Calculated properties

| compound | symmetry | case | theory | calculated smallest valence-to-conduction band gap at the same k-point [eV] | observed |
|---|---|---|---|---|---|
| LiNbS3 | R3c | - | HSE | 1.588 | - |
| mullite-type Al₄Bi₂O₉ | - | shear strain of +6.75% between the [001] and [010] directions | GGA-PBE | 2.775 | - |
| CdMoO₆Te | - | 2D slab, uniaxial strain εyy = -1.5%, y in-plane and ⊥ shortest lattice vector | PBE0@PBE | 5.524 | - |
| HfZr₃O₈ (hafnium zirconium oxide) | I-42m | +1.5% (110) biaxial strain, out-of-plane dimension fixed | GGA-PBEsol | 4.167 | - |
| BiSb₃Se₄Te₂ | Pm | +1.5% equibiaxial strain in (001) | HSEsol | 0.490 | - |
| GaZrTaO₆ (gallium zirconium tantalum oxide) | P4₂nm | under an applied pressure of 7.5 GPa | HSE06@PBE | 4.372 | - |
| Mg₂FeH₆ (magnesium iron hydride) | Fm-3m | - | HSE03 | 3.888 | - |
| WCrO6 | - | sheet, +3% biaxial strain in its plane | GGA-PBEsol | 1.138 | - |
| wurtzite AlN | P63mc | -3% uniaxial strain along [11-20] | HSE06@PBE | 5.556 | unstrained AlN (wurtzite, P63mc): band gap 6.2 eV (298 K) |
| YScAlN₃ (yttrium scandium aluminum nitride) | P3m1 | +0.5% equibiaxial strain in (0001) | r²SCAN0 | 3.656 | - |
| Ca₂ZnN₂ (calcium zinc nitride) | I4/mmm | +2.4% (001) biaxial strain, out-of-plane dimension fixed | GGA-PBEsol | 1.038 | unstrained Ca2ZnN2 (crystalline Ca2ZnN2, I4/mmm): smallest direct gap 1.9 eV (powder) |
| S | P3221 | -0.75% biaxial strain in the (0001) plane | HSE06@PBE | 3.044 | - |
| NaSnP (sodium tin phosphide) | P6₃mc | +3% equibiaxial strain in (10-10) | GW (G0W0 from PBE) | 1.305 | - |
| Ge2SbAlS5 | - | sheet, -0.8% biaxial strain in its plane | PW91 | 0.810 | - |
| Li₂HfMoO₆ (lithium hafnium molybdenum oxide) | R3 | -1.5% [0001] uniaxial strain, lateral dimensions fixed | HSE06@PBE | 4.489 | - |
| GeN₈Si₅ | Pm | -1% [100] uniaxial strain | GFN1-xTB (tight binding) | 4.181 | - |